When a neutral bromine vacancy in CsSrSbBr6 in P312, No. 149 (cell size N_atoms = 27) is calculated with SOGGA (remark: doubtful), the calculated largest gap near EF is 1.472 eV.

When RbPt2Se3 in R-3m is calculated with PBEsol, the direction-averaged hole mass mh (harmonic mean) is 0.983 m₀.

We ran HSE12s on a 2D slab of AsSe2 in C2/m, No. 12 (5 layers thick) and found that its calculated E_gap is 1.17 eV.

We ran HSE06 on a neutral yttrium vacancy (next to 4 Zn) in Y4AgZn in P4/mmm, No. 123 (24-atom supercell, referenced to the pure elements) (remark: doubtful: it includes the strain energy of another functional's geometry) and found that its E_f is 2.06 eV.

We ran r²SCAN on AcTlSe2 in R-3m, No. 166 and found that its formation energy is -1.66 eV atom⁻¹.

When a neutral Pd vacancy (site 1 of 5) in HfMnPd14 in P4/mmm (32-atom cell, from the pure elements) is calculated with SevenNet-0 (machine-learned potential), the E_f is 1.04 eV.

We ran LDA on a 2D slab of ordered GaTe0.5S0.5 in P-3m1, No. 164 (4 layers thick) and found that its direction-averaged hole mass mh (harmonic mean) is 0.170 m₀.

When the (100) facet of Rb2MnHgCl6 in Fm-3m, No. 225 (14.4 Å thick) is calculated with HISS (remark: not the ground state), the ionization potential (IP) is 7.28 eV.

In the lab, MnCo2Ge (Fm-3m) shows a formation enthalpy of -127 kJ/mol (give or take 0.031, at 298 K, by direct synthesis calorimetry). When MnCo2Ge in P4/mmm, No. 123 is calculated with r²SCAN, the formation energy is -0.22 eV atom⁻¹.

We ran r2SCAN+SOC on a neutral niobium-on-zinc antisite in Nb4ZnC2P in P-6m2, No. 187 (cell size N_atoms = 32) and found that its D(E) averaged from about 0.4 eV below to about 0.4 eV above EF is 0.368 states/eV per atom.

We ran PBEsol+DMFT on L12 Fe3Ga in Pm-3m and found that its largest long-lived d-shell local moment in the paramagnetic state is 1.764 μ_B and its maximum equal-time d-shell moment is 2.317 μ_B.

When the (100) facet of Sc2AlN3 in P2_1/m, No. 11 (10.6 Å thick) is calculated with r²SCAN, the average nearest-neighbor distance is 2.026 Å, the film thickness (nucleus to nucleus) is 9.233 Å and the closest atom–atom distance is 1.883 Å.

We ran HSE06 on germanium at the phosphorus position (site 2 of 3) in ordered AlP0.6As0.2Sb0.2 in R3m, No. 160 (1/12 substitution) (remark: doubtful) and found that its calculated largest gap near EF is 1.048 eV, its net spin magnetic moment per cell is 0.000 μ_B and its largest local magnetic moment (spin contribution) is 0.000 μ_B.

We ran TM on the (111) surface of Ni3Sb in Pm-3m (6.4 Å film) and found that its calculated E_gap is 0.00 eV.

We ran HSE06 on tantalum at the niobium position in a sheet of HfNb2Se6 (1/6 substitution) (remark: doubtful: the cells may differ in a second way, such as a distortion that only some of them made, so their differences needn't come from the stated change) and found that its D(E) averaged from about 0.4 eV below to about 0.4 eV above EF is 0.124 states/eV per atom.

When NiAs-type AlP in P63/mmc is calculated with BLYP, the D(E) averaged from about 0.4 eV below to about 0.4 eV above EF is 0.192 states/eV per atom.

When a neutral gold vacancy (4-fold site) in AuTeSe in P2/c, No. 13 (24-atom supercell, referenced to the pure elements) is calculated with LDA (remark: doubtful: it includes the strain energy of another functional's geometry), the E_f is 1.24 eV.

When silicon at the tin position in SnGe5 in P2_1/m, No. 11 (1/8 substitution) is calculated with optB88-vdW, the D(E) averaged from about 0.4 eV below to about 0.4 eV above EF is 0.073 states/eV per atom.

When the (11-20) surface of Li2Nb2Se3S in P3m1 (5.2 Å film) is calculated with HSE06, the CBM depth below vacuum is 4.26 eV.

We ran r2SCAN+D4 on a neutral Hg vacancy (site 3 of 7) in CdHg7S4Se4 in Pm (32-atom cell) and found that its calculated E_gap (HOMO-LUMO) is 0.000 eV.

When La4RhPd in P4/mcc, No. 124 is calculated with r²SCAN, the unit-cell parameter a is 7.207 Å, the c-axis length is 6.657 Å, the ρ is 7.348 g/cc, the average nearest-neighbor distance is 3.082 Å and the closest atom–atom distance is 3.067 Å.

We ran HSE06 on Ni2Cu4Al9 in P-3m1, No. 164 and found that its D(E) averaged from about 0.4 eV below to about 0.4 eV above EF is 0.184 states/eV per atom.

We ran TASK on Ta2Ir2Au in P4/mbm, No. 127 and found that its D(E) averaged from about 0.4 eV below to about 0.4 eV above EF is 0.511 states/eV per atom.

We ran PBEsol on the (100) facet of Y2Ge5 in Pmmn, No. 59 (9.7 Å thick) and found that its E_surf is 1.15 J m⁻².